Calculated properties

InGaZnO4 in No. 160, -1% biaxial strain in the (0001) plane | r2SCAN | energy relative to the unstrained structure 2.298 meV/atom | mean in-plane stress (negative in compression) -3.019 GPa
PtAu2 in No. 139 | rMS-RPBEl (remark: doubtful: it includes the strain energy of another functional's geometry) | E_form 0.1 eV atom⁻¹
Co3ZnC in Pm-3m | r2SCAN+SOC | magnetic moment per atom 0.8 Bohr magnetons per atom
TiF in No. 166 | SCAN+rVV10 | DOS near EF (about ±0.2 eV) 0.326 states/eV per atom | average band velocity magnitude at EF 1.603 10⁵ m/s
PbCd2ZnSe4 in No. 6, -1.2% biaxial strain in the (001) plane | r2SCAN | average volume per atom 28 Å³/atom
4H-SiC in P63mc, at 10 GPa | GW (G₀W₀@HSE06) | computed minimum vertical band gap 4.731 eV; vs expt.: SiC (cubic, F-43m) at ambient pressure: smallest direct gap = 6.0 eV (300 K)
LiAgAl2Se4 in I-42m, +3.6% shear strain between [110] and [001] | r2SCAN | frequency of the lowest Γ-point optical mode (negative values denote imaginary frequencies) 56.23 1/cm | average electronic part of the relative permittivity 5.285 | n∞ (orientational average) 2.299
InGaAl2N3As in No. 6 | HSE06 | average volume per atom 14 Å³/atom
Hf4N in No. 65, on the lattice of Ti4N | WC | computed Eg 0.0 eV
antiperovskite Ca3SnO in Pm-3m | PET-MAD-S 1.6 (machine-learned potential) | average volume per atom 22 Å³/atom; vs expt.: volume = 22.59 Å³/atom (diffraction)
Rb4AlGa3Si2Ge2 in Imm2, +2.4% uniaxial strain along [001], other dimensions held | r2SCAN (remark: without LO-TO splitting) | ω_max(Γ) 419 1/cm
K2SnH6 in Fm-3m | PBEsol | average volume per atom 15 Å³/atom
BaSrCa2Sb2O in No. 107, -3.6% biaxial strain in the (001) plane, other dimensions held | PBEsol0 | computed minimum vertical band gap 1.566 eV | energy relative to the unstrained structure 32.74 meV/atom | mean in-plane stress (negative in compression) -5.636 GPa
PdCo8 in I4/mmm, +3% biaxial strain in the (001) plane | HSE06 (remark: doubtful: it relaxed to a cell whose proportions differ from the given one's by over 8%) | average volume per atom 12 Å³/atom
Ni4N in No. 221, +1.2% biaxial strain in the (001) plane | PBEsol (remark: without LO-TO splitting) | ω_max(Γ) 612 1/cm
Zr2Te4SeS in No. 6 | r2SCAN+D3(BJ)-ATM | DOS near EF (about ±0.4 eV) 0.166 states/eV per atom | ZrTe2S–ZrTe2Se mixing energy (P21/m endmembers as reference) 0.641 meV/atom